Within hybrid DFT (HSE06), ordered Sn0.5Ge0.2Si0.3 [Imm2] (-2.4% equibiaxial strain in (100)) is found to have a volume per atom of 26.7 Å^3/atom.
Within DFT (PBEsol), GaAl2As3 [Pmn21] is found to have a volume per atom of 22.8 Å^3/atom.
ordered Ga0.5Al1.5BP3 [P3m1] was studied in r2SCAN+D3(BJ), where its volume per atom equals 17.3 Å^3/atom.
Within DFT (r2SCAN), HfTaNbC3 [P3m1] (+1.2% biaxial strain in the (11-20) plane) is found to have a volume per atom of 11.8 Å^3/atom.
ScIn2BN4 [C2/m] was studied in PET-OMat-S (machine-learned potential), where its volume per atom equals 11.2 Å^3/atom.
KYIn2Br6 [R3] was studied in HISS+SOC, where its volume per atom equals 38.8 Å^3/atom.
CdS [P3121] was studied in BLYP, where its volume per atom equals 24.1 Å^3/atom. Measurements on CdS (F-43m) find a volume of 24.81 Å³/atom (diffraction).
Within PET-MAD-S 1.6 (machine-learned potential), LaScCuSi2 [I-4m2] is found to have a volume per atom of 19.9 Å^3/atom.
Cs2HfF6 [P-3m1] was studied in hybrid DFT (HSE06), where its volume per atom equals 20.5 Å^3/atom. In the lab, it shows a volume of 19.65 Å³/atom (diffraction).
LiNbO3-type MgTiO3 [R3c] (uniaxial strain ε = -0.5% along [0001]) was studied in DFT (r2SCAN), where its volume per atom equals 10.1 Å^3/atom. Experimentally, unstrained MgTiO3 (R-3) has a volume of 10.25 Å³/atom (diffraction).
Within hybrid DFT (HSE06), Zr2N2Se [P6_3/mmc] is found to have a volume per atom of 15.1 Å^3/atom.
Ta8Si3C [P422] was studied in MACE-MPA-0 (machine-learned potential), where its volume per atom equals 15.5 Å^3/atom.
hcp Al (uniaxial strain ε = -0.8% along [0001]) was studied in EAM (force field), where its volume per atom equals 17.0 Å^3/atom. Experimentally, unstrained Al (Fm-3m) has a volume of 16.60 Å³/atom (diffraction).
beta-Sn [I4_1/amd] (-1% equibiaxial strain in (110)) was studied in DFT (PBEsol), where its volume per atom equals 26.5 Å^3/atom. When unstrained Sn (I41/amd) is measured, the volume is 27.06 Å³/atom (298 K, diffraction).
ordered Hg0.2Zn0.8Se0.8Te0.2 [Imm2] was studied in hybrid DFT (HSE06), where its volume per atom equals 25.5 Å^3/atom.
Sr2CdO3 [Immm] was studied in DFT (r2SCAN), where its volume per atom equals 16.3 Å^3/atom.
HfTh2O3I6 [Cm] was studied in DFT-LDA, where its volume per atom equals 25.7 Å^3/atom.
Within DFT (r2SCAN), NbMoRhAl5 [Pmm2] is found to have a volume per atom of 15.1 Å^3/atom.
Within PET-OMAD-S (machine-learned potential), LaCu2SiAs [I4mm] is found to have a volume per atom of 17.2 Å^3/atom.
Within DFT (r2SCAN), CoV [Pm-3m] is found to have a volume per atom of 12.1 Å^3/atom.
HfSc5Ru4Ga2 [I4/mmm] was studied in r2SCAN+D3(BJ), where its volume per atom equals 16.9 Å^3/atom.
Within BEEF-vdW, Ba2CoSn [R3m] is found to have a volume per atom of 40.7 Å^3/atom.
Within DFT (r2SCAN), MnPt5 [Cmmm] is found to have a volume per atom of 15.1 Å^3/atom.
ordered LiTlS0.5Te1.5 [C2] (+1% equibiaxial strain in (001)) was studied in DFT (PBEsol), where its volume per atom equals 30.7 Å^3/atom.
Au2ZnGeTe4 [I-4] was studied in B3PW91, where its volume per atom equals 30.2 Å^3/atom.
Mg2ZrO4 [Imma] was studied in SevenNet-0 (machine-learned potential), where its volume per atom equals 12.2 Å^3/atom.
ordered In0.4Ga0.2Al0.4N [Imm2] was studied in DFT (r2SCAN), where its volume per atom equals 12.5 Å^3/atom.
ordered LiSn0.5Ge0.5Te2 [Fmm2] was studied in DFT (r2SCAN), where its volume per atom equals 31.8 Å^3/atom.
Within DFT (PBEsol), CsC2N2Br [R-3m] is found to have a volume per atom of 33.2 Å^3/atom.
Within vdW-DF3-opt2, NbMoN [P4/nmm] (+2% equibiaxial strain in (001)) is found to have a volume per atom of 12.7 Å^3/atom.
Ta2Ti2CN [P3m1] was studied in hybrid DFT (HSE06), where its volume per atom equals 13.0 Å^3/atom.
Within rVV10, Hf2SnVSe8 [P3m1] is found to have a volume per atom of 24.9 Å^3/atom.